DFT results

Nb2AsP [R3m], lattice parameters set to Hf2AsP values
functional: hybrid DFT (HSE06)
theoretical VBM–CBM gap: 0.00 eV

GaAlSb2 [R3m], (0001) biaxial strain, ε = +1.2%
functional: hybrid DFT (HSE06)
theoretical VBM–CBM gap: 0.70 eV

La2AsTe [C2/m]
functional: DFT-PBEsol
theoretical VBM–CBM gap: 0.00 eV

Ti3In [I4/mmm], [001] axis strained uniaxially by -1%
functional: v2-sregTM
theoretical VBM–CBM gap: 0.00 eV

4H-gallium monoselenide, [11-20] axis strained uniaxially by +2%
functional: GW (G₀W₀@PBEsol)
theoretical VBM–CBM gap: 1.63 eV
observed: GaSe (P63mc): band gap 3.5 eV (film, 1 layer, 77 K, scanning tunnelling spectroscopy)

Al (aluminium) [P-62m]
functional: hybrid DFT (HSE06)
theoretical VBM–CBM gap: 0.00 eV
observed: Al (phase not stated): band gap 0 eV (a metal, no gap)

Cd2Si [Fm-3m]
functional: vdW-DF-C09
theoretical VBM–CBM gap: 0.00 eV

Ba2Zn [C2/m]
functional: HISS
theoretical VBM–CBM gap: 0.00 eV

Ba4CaS5 [I4/mmm]
functional: rVV10
theoretical VBM–CBM gap: 2.02 eV

GaBNP [P3m1]
functional: hybrid DFT (HSE06)
theoretical VBM–CBM gap: 1.44 eV

LiVF6 [C2/m], [001] axis strained uniaxially by -2.4%
functional: DFT (r2SCAN)
theoretical VBM–CBM gap: 3.42 eV

CoCuSn8 [C222]
functional: DFT (LDA)
theoretical VBM–CBM gap: 0.00 eV

RbK2NaBr4 [P2/m], on the lattice of RbK2NaI4
functional: hybrid DFT (HSE06)
theoretical VBM–CBM gap: 4.82 eV

Fe3Cu4Ga [P4/mmm]
functional: DFT-PBEsol
theoretical VBM–CBM gap: 0.00 eV

TiPtS3Se [P3m1]
functional: SCAN
remark: doubtful: the gap is so narrow that the bands may be crossed or inverted
theoretical VBM–CBM gap: 0.10 eV

MgZn2S3 [P-4m2]
functional: GW (G₀W₀@r2SCAN)
theoretical VBM–CBM gap: 3.98 eV

SrCa5P3At3 [Cm], external pressure of 6 GPa
functional: DD-r2SCANH+SOC
theoretical VBM–CBM gap: 2.36 eV

TiS2 (titanium disulphide) [C2/m]
functional: HSE12
theoretical VBM–CBM gap: 1.02 eV
observed: TiS2 (C6, P-3m1): optical gap 0.7 eV (298 K, Ti1+xS2, x near 0)

Pb2SeTe [Pmm2], +0.8% uniaxial strain along [010]
functional: DFT (LDA)
remark: doubtful: the gap is so narrow that the bands may be crossed or inverted
theoretical VBM–CBM gap: 0.03 eV
observed: unstrained PbSe0.5Te0.5 (alloy, Fm-3m): band gap 0.3 eV (300 K, optical gap)

Sn4SiGe3 [Pmm2]
functional: r2SCAN+SOC
theoretical VBM–CBM gap: 0.00 eV

Pd10ZnIn [C2/m]
functional: r2SCAN+SOC
theoretical VBM–CBM gap: 0.00 eV

fluorite-type PtAl2 [Fm-3m]
functional: HISS
theoretical VBM–CBM gap: 0.00 eV
observed: band gap 0 eV (a metal, no gap)

Al4GeO8 [C2/m], [100] axis strained uniaxially by -1%
functional: DFT-PBEsol
theoretical VBM–CBM gap: 3.90 eV

Sr2Sb2O2S3 [C2/m]
functional: PBEsol+D3(BJ)
theoretical VBM–CBM gap: 1.06 eV
observed: Sr2Sb2O2S3 (P21/c): band gap 2.44 eV (powder, diffuse reflectance)